DFT results

As measured, SnSe (Fm-3m) has a volume of 27.27 Å³/atom (diffraction).
Task: estimate the HSE06 hybrid DFT result for rock-salt SnSe (Fm-3m).
Answer: V/N 27.0 A^3/atom

Q: What does r²SCAN+D3(BJ) give for diantimony tritelluride (Pnma)?
A: The electron effective mass m* is 0.38 m₀.

Q: What does r2SCAN meta-GGA give for InAl₂Bi₃ (Imm2) (remark: without LO-TO splitting)?
A: The maximum zone-center phonon frequency (no LO-TO splitting) is 279 cm⁻¹.

Q: What does DFT (PBEsol) give for LiNaSO₄ (I4̄)?
A: The static dielectric constant κ is 4.6.

Task: estimate the r2SCAN meta-GGA result for LuZrTi₂P₂ (I4mm) (+1.5% equibiaxial strain in (001)).
Answer: out-of-plane strain normal to (001) -0.858 %

As measured, Cu3TaSe4 (P-43m) has a = 5.66 Å (powder, X-ray diffraction).
Task: estimate the r2SCAN meta-GGA result for copper tantalum selenide (P4̄3m).
Answer: volumetric mass density 6.551 g/cm^3, mean NN distance 2.416 Å, a-axis length 5.586 Å and average distance from the Ta site to its 4 nearest neighbors 2.435 Å

Q: What does PET-OMat-S (machine-learned potential) give for LaIrGe (P6̄m2)?
A: The V/N is 22.7 A^3/atom.

Q: What does DFT-LDA give for D022 niobium trialuminide (I4/mmm) (uniaxial strain ε = -1.5% along [100])?
A: The V/N is 15.2 A^3/atom.

Task: estimate the r²SCAN+SOC result for cesium strontium trifluoride (R3̄c).
Answer: V/N 21.4 A^3/atom

Q: What does HSE06 hybrid DFT give for Ca₂Rh₃Cd (R3̄m)?
A: The V/N is 19.0 A^3/atom.

Task: estimate the rVV10 result for lanthanum sulfobromide (P4/nmm).
Answer: ΔEf -2.35 eV/atom

Q: What does DFT (PBEsol) give for InGaSbAs (Pmc2₁) (remark: without LO-TO splitting)?
A: The maximum zone-center phonon frequency (no LO-TO splitting) is 226 cm⁻¹.